hybrid DFT (HSE06) gives Li4IrO4 in C2/m (remark: not the ground state) a volume per atom of 12.6 Å^3/atom. PET-OMat-S (machine-learned potential) gives V2MoCr in Immm a volume per atom of 13.4 Å^3/atom. r2SCAN+D3(BJ) gives Ba2GaTaO6 in Fm-3m a volume per atom of 13.0 Å^3/atom. DFT (PBEsol) predicts that GeS2 in I-42d (under 6 GPa) has a volume per atom of 19.3 Å^3/atom. In the lab, GeS2 (I-42d) at ambient pressure shows a volume of 22.88 Å³/atom (diffraction).